{"compound": "magnesium hafnium oxide Mg3Hf5O13", "space_group": "R-3", "method": "HSE06 hybrid DFT", "calculated least direct gap [eV]": 5.38}
{"compound": "Cs2SnTe4", "space_group": "Pnma", "method": "GGA-PBEsol", "calculated least direct gap [eV]": 0.65}
{"compound": "NaLa(O2)2", "space_group": "P-1", "method": "HSE06 hybrid DFT", "calculated least direct gap [eV]": 5.35}
{"compound": "In3Ga2Al4As9", "space_group": "Imm2", "method": "HSE06 hybrid DFT", "calculated least direct gap [eV]": 1.54, "calculated band gap with spin-orbit coupling [eV]": 1.45}
{"compound": "potassium sodium niobium telluride KNaNb2Te4", "space_group": "P-3m1", "method": "HSE06 hybrid DFT", "calculated least direct gap [eV]": 1.12, "calculated band gap with spin-orbit coupling [eV]": 0.88}
{"compound": "bismuth magnesium sulfide Bi2MgS4", "space_group": "C2/m", "method": "HSE06 hybrid DFT", "calculated least direct gap [eV]": 2.55, "density [g/cm³]": 5.48, "energy above competing phases [meV/atom]": -10}
{"compound": "Na6SeS5", "space_group": "P31m", "method": "HSE06 hybrid DFT", "calculated least direct gap [eV]": 2.59, "calculated band gap with spin-orbit coupling [eV]": 1.59}
{"compound": "vanadia (V2O5)", "space_group": "P4/n", "observed": "V2O5 (Pmmn): smallest direct gap 2.3 eV (powder, diffuse reflectance)", "method": "HSE06 hybrid DFT", "calculated least direct gap [eV]": 2.56}